compound & space group & case & method & remark & result & measured \\
\hline
ordered Cs0.5Rb0.5AlCl3 & No. 216 & - & PET-OMat-S (machine-learned potential) & - & lowest optical phonon at the zone centre (negative if imaginary) 21.14 cm⁻¹ & - \\
ordered CsCuCl1.5Br1.5 & No. 8 & +1.6% strain along the [010] axis, no transverse cell relaxation & LDA & - & magnetic moment 0.00 μB/atom & - \\
ordered Hf0.5Zr0.25Ti0.25O2 & No. 6 & (001) in-plane biaxial strain of -2.4%, no out-of-plane cell relaxation & PBEsol & - & electron effective mass 3.57 m_e & - \\
Sc4AlInN6 & C2/m & +0.5% uniaxial strain along [010] & PBE & - & calculated band gap 0.95 eV & - \\
ordered Ga0.2Al0.8P & No. 44 & uniaxial strain ε = +1% along [010] & LAK & - & calculated band gap 2.29 eV & - \\
F6FeLiTl2 & No. 164 & - & PBE+U & - & magnetic moment 0.50 μB/atom & - \\
H6Mg2Os & No. 225 & biaxial ε∥ = +1.5%, (111) plane & LDA (VWN) & - & calculated band gap 3.15 eV & - \\
CoCuNi2 & No. 10 & uniaxial strain ε = -1.6% along [010] & MACE-MPA-0 (machine-learned potential) & - & energy relative to the unstrained cell 2.408 meV/atom; uniaxial stress, positive in tension -4.439 GPa & - \\
CoFeNi2 & No. 51 & - & MACE-MPA-0 (machine-learned potential) & - & formation energy -0.06 eV/atom & - \\
Mg3PbS4 & No. 221 & - & LAK & - & density of states within about 0.2 eV of the Fermi level 0.005 states/eV per atom & - \\
CoPtSi & No. 216 & - & PBEsol & - & density 11.57 g/cm³; mean distance to the nearest neighbour 2.360 Å; lattice constant a 5.451 Å; mean distance from the Co site to its 4 nearest neighbours 2.360 Å & - \\
MoB2 & P63/mmc & at 4 GPa & PBEsol & - & density of states within about 0.4 eV of the Fermi level 0.278 states/eV per atom & - \\
ilmenite-type NaNbO3 & R-3 & - & CHGNet 0.3.0 (machine-learned potential) & - & volume 13.6 Å³/atom & volume = 12.83 Å³/atom (diffraction) \\
HgSnS2 & P-6m2 & - & r2SCAN+rVV10 & doubtful: the gap is so narrow that the bands may be inverted & hole mass (harmonic mean over directions) 0.586 m_e & - \\
ordered W0.5Mo0.5Te2 & No. 187 & under 2 GPa & LDA & - & volume 22.9 Å³/atom & - \\
eitelite C2MgNa2O6 & - & under 2.5 GPa & r²SCAN & - & volume 10.0 Å³/atom & C2MgNa2O6 (R-3) at ambient pressure: volume = 10.52 Å³/atom (diffraction) \\
C4Ge2PbSi5 & No. 25 & - & GFN1-xTB (tight binding) & - & volume 15.3 Å³/atom & - \\
AgAl3Cu & No. 8 & +2.4% strain along the [100] axis, no transverse cell relaxation & r²SCAN & - & mean distance to the nearest neighbour 2.660 Å; shortest distance from Cu to its first shell of neighbours 2.625 Å; longest distance from Cu to its first shell of neighbours 2.976 Å & - \\
O4TiW & No. 65 & strained +3.6% in shear between [100] and [010] & PET-OMAD-S (machine-learned potential) & - & energy relative to the unstrained cell 1.565 meV/atom; shear stress 1.440 GPa & - \\
Nb4VN5 & I4/mmm & +3% biaxial strain in the (100) plane & PBEsol & - & density of states within about 0.2 eV of the Fermi level 0.538 states/eV per atom; spin polarisation near the Fermi level 18.81 %; largest spin moment on one atom 1.031 μB; energy relative to the unstrained cell 25.85 meV/atom; mean in-plane stress, positive in tension 13.45 GPa & - \\
C4PbSi3 & No. 25 & lattice parameters set to SnSi3C4 values & RPBE & - & calculated smallest direct gap 1.275 eV & - \\
GaO4P & No. 82 & lattice parameters set to AlPO4 values & MACE-MPA-0 (machine-learned potential) & - & elastic constant C44 19.75 GPa; Poisson's ratio (Hill average) 0.165; longitudinal speed of sound in a polycrystal 4.275 km/s; transverse speed of sound in a polycrystal 2.709 km/s; elastic Debye temperature 349.2 K & - \\
GeSi2O6 & C2 & +1.5% shear strain between [010] and [100] & HSE06@PBE & - & calculated band gap 6.68 eV & - \\
CGe2O6 & No. 21 & under 5 GPa & AM05 & - & electron effective mass 0.50 m_e & - \\